Simulation summary

Task: estimate the DFT-r2SCAN result for a (110)-oriented LuZrSb surface (space group I4/mmm) (terminated by a half layer of Zr over LuSb).
Answer: mean in-plane tensile surface stress 1.2 N/m

Task: estimate the DFT-r2SCAN result for a (100)-oriented Rb₂Pt(CN)₄ surface (space group Imma) (terminated by a half layer of Rb over N, from the bulk band edges).
Answer: IP 4.83 eV

Q: What does DFT-r2SCAN give for the (110) surface of Sr3W2O9 (space group C2/c) (ending in half a plane of O over O, W, SrO, half a plane of O and SrO)?
A: The filled surface-state position with respect to the VB maximum is 0.14 eV and the mean in-plane tensile surface stress is 0.3 N/m.

Task: estimate the r²SCAN with HSE06 band edges result for a Li_Zn center in ilmenite-type ZnSnO₃ (optimal growth conditions for forming the defect) (remark: further charges may be stable).
Answer: E_form at the VBM (q = +1) 2.54 eV, E_form at the VBM (q = 0) 2.07 eV and E_form at the VBM (q = -1) 2.89 eV

Task: estimate the DFT-r2SCAN result for a dilute C solute on Ge's site in C54 TiGe2 (space group Fddd).
Answer: solution energy E_sol at solute saturation 4.13 eV and relaxation volume ΔV_rel -7.7 Å³ per solute atom

Q: What does DFT-r2SCAN give for post-perovskite MgGeO3 (space group Cmcm)?
A: The calculated band gap is 3.68 eV.
In the lab, MgGeO3 (Pbca) shows an optical gap of 5.68 eV (polycrystal, 295 K, diffuse reflectance).

Task: estimate the DFT-r2SCAN result for the (110) surface of PtAs2 (space group Pa-3) (ending in As over Pt2As2).
Answer: outward displacement of the outermost As atoms relative to the slab centre -0.02 Å

Q: What does DFT-HSE06 give for Zn_Ga-Fe_Ga in beta-Ga₂O₃ (space group C2/m)?
A: The binding energy of the complex (Fe_Ga⁺ + Zn_Ga⁺ → (Fe_Ga–Zn_Ga)²⁺, energy released on pairing) is 0.01 eV, the binding energy of the complex (Fe_Ga⁰ + Zn_Ga⁺ → (Fe_Ga–Zn_Ga)⁺, energy released on pairing) is 0.33 eV, the binding energy of the complex (Fe_Ga⁰ + Zn_Ga⁰ → (Fe_Ga–Zn_Ga)⁰, energy released on pairing) is 0.35 eV and the binding energy of the complex (Fe_Ga⁰ + Zn_Ga⁻ → (Fe_Ga–Zn_Ga)⁻, energy released on pairing) is 0.03 eV.

Q: What does r²SCAN+rVV10 with HSE06 band edges give for Cd on Se's site in Mg2Cd3Se5 (space group I-4m2) (site 2c at 0 0.5 0.25, in the growth that favours it most)?
A: The E_form at the VBM (q = +2) is -0.51 eV, the E_form at the VBM (q = +1) is 0.92 eV, the E_form at the VBM (q = 0) is 2.46 eV, the E_form at the VBM (q = -1) is 4.80 eV and the E_form at the VBM (q = -2) is 7.60 eV.

Task: estimate the r²SCAN with HSE06 band edges result for an As_S center in YPS₄ (space group I4₁/acd) (32g (0.09, 0.11, 0.0)) (remark: further charges may be stable).
Answer: PL band width W(300 K) for electron capture by the 0 state 0.56 eV

Q: What does DFT-HSE06 give for In_Ga-Al_Ga in wurtzite GaN (space group P6₃mc)?
A: The binding energy of the complex (EF at the VBM, energy released on pairing) is 0.03 eV, the binding energy of the complex (EF at midgap, energy released on pairing) is 0.03 eV, the binding energy of the complex (EF at the CBM, energy released on pairing) is 0.03 eV and the binding energy of the complex (neutral defects, energy released on pairing) is 0.03 eV.

Task: estimate the DFT-r2SCAN result for the (110) surface of Tb2MgGe2 (space group P4/mbm) (ending in half a plane of Mg over Tb).
Answer: outward displacement of the outermost Mg atoms relative to the slab centre -0.10 Å